Simulation summary

At the HISS level, the (11-20) surface plane of AcGaF6 (R-3m) (t_film = 10.7 Å) shows a calculated smallest direct gap of 9.566 eV.

At the HISS+SOC level, the (101) surface plane of Ba3Lu2O6 (I4/mmm) (t_film = 12.6 Å) shows a calculated smallest direct gap of 4.443 eV.

According to HSE06+D3, a two-dimensional (2D) nanosheet of MgSnAt4 (C2/m) (1L) has a calculated smallest direct gap of 2.720 eV.

At the HSE level, the (001) surface plane of MgB4 (Pnma) (t_film = 7.4 Å) shows a calculated smallest direct gap of 1.106 eV.

At the HISS level, the (11-20) surface plane of RbZnP (P63/mmc) (t_film = 8.1 Å) shows a calculated smallest direct gap of 2.186 eV.

According to LDA, the (010) surface plane of PbCd2Se3 (C2/c) (t_film = 18.5 Å) has a calculated smallest direct gap of 0.704 eV.

According to HSE, the (100) surface of BPSe4 (I-4) (5.6 Å film) has a calculated smallest direct gap of 2.418 eV.

According to r2SCAN+D3(BJ), a sheet of MoSeTe (Pnnm) (3 layers) has a calculated smallest direct gap of 1.206 eV.

According to HISS, the (010) surface of LaCoN3 (C2/m) (6.0 Å film) has a calculated smallest direct gap of 1.145 eV.

According to HSEsol+SOC, the (001) surface plane of K2MoO2S2 (C2/c) (t_film = 12.3 Å) has a calculated smallest direct gap of 3.300 eV.

At the LDA level, the (010) surface plane of GeSi5 (P21/m) (H-terminated 7.7 Å slab) shows a calculated smallest direct gap of 1.122 eV.

According to HISS, the (110) surface of Ga2NP (Pmc21) (15.2 Å film) has a calculated smallest direct gap of 2.307 eV.

At the BEEF-vdW level, SrNiH6 (R-3m) shows a calculated smallest direct gap of 2.719 eV.

At the HSE03 level, a two-dimensional (2D) nanosheet of Zr2S3Se (C2/m) (1L) shows a calculated smallest direct gap of 1.503 eV.

According to optPBE-vdW, a (100) film of TlCu3Se2 (about 14 Å thick) (remark: doubtful: the gap is so narrow that the bands may be crossed or inverted) has a calculated smallest direct gap of 0.133 eV.

According to HISS, the (11-20) surface plane of SrPb2Te3 (P-3m1) (t_film = 11.5 Å) has a calculated smallest direct gap of 1.469 eV.

According to HISS+SOC, BaTiF6 (R-3m) has a calculated smallest direct gap of 7.958 eV.

According to HSE, the (010) surface plane of brookite (TiO2) (t_film = 4.6 Å) has a calculated smallest direct gap of 5.056 eV. Experimentally, bulk TiO2 (brookite, Pbca) has a band gap of 3.0 eV.

According to HISS, the (001) surface plane of Ca3InN3 (Cmcm) (t_film = 7.5 Å) has a calculated smallest direct gap of 1.554 eV.

According to r2SCAN+D3(BJ), HgPF6Br (P1) has a calculated smallest direct gap of 2.583 eV.

At the HSE level, the (110) surface plane of TlCu3S2 (C2/m) (t_film = 10.9 Å) shows a calculated smallest direct gap of 1.533 eV.

At the HSE level, the (110) surface plane of KF (Pm-3m) (t_film = 6.7 Å) shows a calculated smallest direct gap of 6.218 eV. When bulk KF (rocksalt, Fm-3m) is measured, the band gap is 10.7 eV.

At the HSE level, the (11-20) surface of MgY2GeO6 (R-3) (5.4 Å film) shows a calculated smallest direct gap of 4.781 eV.

At the HISS level, Ca5As4P4 (C2/m) shows a calculated smallest direct gap of 2.088 eV.

At the r2SCAN+D3(BJ) level, the (11-20) surface plane of InAl3P3Sb (R3m) (t_film = 4.1 Å) shows a calculated smallest direct gap of 2.278 eV.

According to HISS, the (10-10) surface of BaTlSb (P63mc) (8.4 Å film) has a calculated smallest direct gap of 0.747 eV.

According to HSE, the (010) surface plane of YTaIr2Sb2 (Pmn21) (t_film = 9.0 Å) has a calculated smallest direct gap of 0.306 eV.

According to LDA, the (010) surface plane of CaYO2Cl (C2/m) (t_film = 7.9 Å) has a calculated smallest direct gap of 3.484 eV.

According to LDA, the (101) surface of YSeF (P4/nmm) (10.1 Å film) has a calculated smallest direct gap of 1.680 eV.

At the TASK level, the (10-11) surface plane of ilmenite-type MgGeO3 (R-3) (t_film = 8.2 Å) shows a calculated smallest direct gap of 4.385 eV. Measurements on bulk MgGeO3 (Pbca) find an optical gap of 5.68 eV (polycrystal, 295 K, diffuse reflectance).

At the SOGGA level, the (010) surface plane of KNaTl2O2 (Cm) (t_film = 7.1 Å) shows a calculated smallest direct gap of 1.562 eV.

According to WC, the (010) surface of Sn2Ge3S2Se3 (Cm) (5.9 Å film) has a calculated smallest direct gap of 0.596 eV.